r2SCAN predicts that Co7Pt (Fm-3m) (under biaxial strain of +3% in the (001) plane, other dimensions fixed) has a net spin moment of 1.74 Bohr magnetons per atom.

LDA gives CaFe2Si2 (I4/mmm) (ε_[001] = -3%, uniaxial) a net spin moment of 0.00 Bohr magnetons per atom.

PET-OMat-S+D3(BJ) (machine-learned potential) gives Ba3As2Bi (P-62m) (remark: without LO-TO splitting) a highest Γ-point phonon frequency of 180 1/cm.

r2SCAN predicts that Sc3NiZn2 (P-3m1) (at the lattice parameters of Sc3PtZn2) has a DOS near EF (about ±0.2 eV) of 0.665 states/eV per atom.

HSE06+D3 predicts that C10H9BrClNO2 (P21) (under 4 GPa) has a computed band gap Eg of 4.74 eV.

r2SCAN predicts that Na3RbK2Bi2 (P3m1) has a volume per atom of 39.6 Å3/atom.

OFR2 gives SrPtSb (P63/mmc) a computed band gap Eg of 0.00 eV.

SevenNet-0 (machine-learned potential) predicts that monoclinic Ba2BiTaO6 has a volume per atom of 16.2 Å3/atom.

MACE-MPA-0 (machine-learned potential) gives CaSeO3 (calcium selenite) (P21/c) (biaxial ε∥ = +0.75%, (010) plane) a volume per atom of 15.2 Å3/atom.

SevenNet-0 (machine-learned potential) predicts that Y3Ga5O12 (yttrium gallium garnet) (Ia-3d) has a volume per atom of 12.0 Å3/atom. Experiment gives Y3Ga5O12 (Ia-3d) a volume of 11.55 Å³/atom (diffraction).

r²SCAN+rVV10 predicts that Mn2GeI6 (P-31m) has an elastic stiffness coefficient c33 of 23.10 GPa, an elastic stiffness coefficient c44 of 5.97 GPa, a maximum site-projected spin moment of 4.466 Bohr magnetons and a Hill-averaged Poisson ratio of 0.262.

r2SCAN predicts that ZrTiNbSb (I4/mmm) has a unit-cell parameter a of 5.067 Å, a c-axis lattice parameter of 12.25 Å, a density ρ of 7.467 g/cm³ and a mean distance to the closest neighbouring atom of 2.953 Å.

r2SCAN predicts that La4Pt2Pd2As3P (C2) (+2% biaxial strain in the (001) plane, other dimensions held) has a mean distance to the closest neighbouring atom of 2.744 Å, a distance from arsenic to the closest atom in its first coordination shell of 2.577 Å and a distance from arsenic to the furthest atom in its first coordination sphere of 2.614 Å.

SCAN predicts that PbHg2SeTe2 (I4/mmm) has a DOS near EF (about ±0.2 eV) of 0.420 states/eV per atom.

HSE06 predicts that Zr2Co4MgZn (Amm2) has a formation energy of 0.03 eV/atom.

PBEsol gives Pb3CdS2Se2 (R3m) (-2.25% biaxial strain in the (11-20) plane) a volume per atom of 24.9 Å3/atom.

PBEsol gives ordered Ba0.5Ca0.5Te (P4/mmm) a formation energy of -1.64 eV/atom.

PBEsol predicts that LaBaO2Br (I4mm) (at the lattice parameters of LaPbO2Br) has a computed min. direct gap of 3.703 eV.

MACE-MPA-0 (machine-learned potential) predicts that SrSn2NiF8 (P2/m) (remark: without LO-TO splitting) has a highest Γ-point phonon frequency of 382 1/cm.

HSE06 gives L12 TiIr3 (Pm-3m) (at 2 GPa) a DOS near EF (about ±0.2 eV) of 0.483 states/eV per atom and an average electron speed at the Fermi level of 5.769 10⁵ m/s.

LDA predicts that Sc4RuIr (I422) (under 4 GPa) has a DOS near EF (about ±0.2 eV) of 0.995 states/eV per atom.

LDA gives CoNi4 (I4/mmm) a net spin moment of 0.78 Bohr magnetons per atom.

HSE12s gives wurtzite indium antimonide (+2.4% [0001] uniaxial strain, lateral dimensions fixed) (remark: doubtful: the k-mesh, or the interpolation on it, may be too coarse) an elastic strain energy of 6.558 meV/atom and an applied uniaxial stress (σ > 0 for tension) of 2.531 GPa.

PBEsol predicts that FeMnO3 (P21/m) (under 12 GPa) (remark: doubtful: two programs disagree under PBEsol) has a spin polarization near EF of -62.96 %.